DFT results

* half-Heusler MgCuBi (space group F-43m): GGA-PBEsol volume per atom 21.2 Å³/atom
* ordered SnSe0.5S1.5, isolated sheet: GGA-PBE IP 6.52 eV
* MgZn4S4Se (space group R3m), -1.2% biaxial strain in the (0001) plane: GGA-PBEsol lattice parameter a 3.818 Å, c-axis length 47.91 Å, density 4.060 g/cm^3, average nearest-neighbor distance 2.333 Å, shortest S nearest-neighbour distance 2.304 Å, longest S bond length in the first coordination shell 2.450 Å
* ordered Sn0.125Ge0.125Si0.75 (space group P-42m, #111): GFN1-xTB (tight binding) (remark: without LO-TO splitting) highest optical phonon frequency at Γ 445 1/cm
* ScGa3Al2N6 (space group P3m1), at 2 GPa: GGA-PBE volume per atom 11.7 Å³/atom
* AgIn2 (space group I4/mmm): SevenNet-0 (machine-learned potential) volume per atom 23.1 Å³/atom; vs measured: AgIn2 (I4/mcm): volume 22.17 Å³/atom (diffraction)
* ordered Zr0.5Ti0.5O2 (space group Pmn21, #31), -2% biaxial strain in the (001) plane: DFT-LDA harmonic mean of the directional hole effective masses 3.323 m_e
* SiMoN2 (space group P3m1): GGA-PBE enthalpy of formation -0.60 eV per atom
* AuC2N2Rb (space group R-3, #148), +0.8% biaxial strain in the (0001) plane: GGA-PBE perpendicular strain ε⊥ along the (0001) normal -0.571 %
* TlInN2 (space group Cm), +3% shear strain between [001] and [010]: PET-OMAD-S (machine-learned potential) energy difference ΔE with respect to the unstrained lattice 1.909 meV per atom, shear stress component 1.244 GPa
* ordered HgS0.5Se0.5 (space group P-4m2, #115): GGA-PBEsol (remark: without LO-TO splitting) highest optical phonon frequency at Γ 227 1/cm
* Co3MoRu3W (space group P-6m2, #187): GGA-PBE volume per atom 13.0 Å³/atom
* CoNiPd2 (space group Cm, #8): SevenNet-l3i5 (machine-learned potential) volume per atom 13.4 Å³/atom
* N2W (space group P63/mmc, #194): PBEsol+SOC volume per atom 9.5 Å³/atom; vs measured: N2W (R-3m): volume 13.18 Å³/atom (diffraction)
* CdF4Sr (space group R-3m, #166): GGA-PBE calculated band-gap energy 3.98 eV
* N2NbTi (space group P4/mmm, #123), -0.5% uniaxial strain along [001]: GGA-PBEsol lattice parameter a 3.044 Å, c-axis length 4.274 Å, density 7.079 g/cm^3, average nearest-neighbor distance 2.137 Å, shortest Nb nearest-neighbour distance 2.137 Å, longest Nb bond length in the first coordination shell 2.152 Å